First-principles data

compound; space group; theory; remark; highest-frequency Γ mode without LO–TO splitting [cm-1]; measured
Rb3(B12H12)I; R-3m; DFT-r2SCAN; without LO-TO splitting; 2595; -
SnGe3; P-4m2; DFT-r2SCAN; without LO-TO splitting; 263; -
Mg2Te3; C2/c; r2SCAN+rVV10; without LO-TO splitting; 239; -
ZrMoO5; C2/c; DFT-r2SCAN; without LO-TO splitting; 973; -
Ni2ScSbO6; R3; r2SCAN+U; without LO-TO splitting; 708; highest zone-centre phonon 723 cm⁻¹ (polycrystal, unpolarised Raman)
K3OI; Pm-3m; r2SCAN+rVV10; without LO-TO splitting; 234; -
MgFeP2O7; P-1; r2SCAN+U; without LO-TO splitting; 1197; -
WSi2O6; C2/c; r2SCAN+U; without LO-TO splitting; 1126; -
Cd2(SO4)(OH)2; C2/c; DFT-r2SCAN; without LO-TO splitting; 3655; -
RbTbCdTe3; Cmcm; r2SCAN+rVV10; without LO-TO splitting; 168; -
cubic struvite analogue CsMgAsO4·6H2O; -; DFT-r2SCAN; "has imaginary modes; without LO-TO splitting"; 3307; -
Ag3AuSe2; R32; DFT-r2SCAN; without LO-TO splitting; 202; -
Ca2AgCuF8; P-1; DFT-r2SCAN; without LO-TO splitting; 499; -
Ba2LaNbO6; R-3; DFT-r2SCAN; without LO-TO splitting; 765; -
TiTaSbO6; P-1; DFT-r2SCAN; without LO-TO splitting; 890; -
K3PdH5; P4/mbm; DFT-r2SCAN; without LO-TO splitting; 1918; -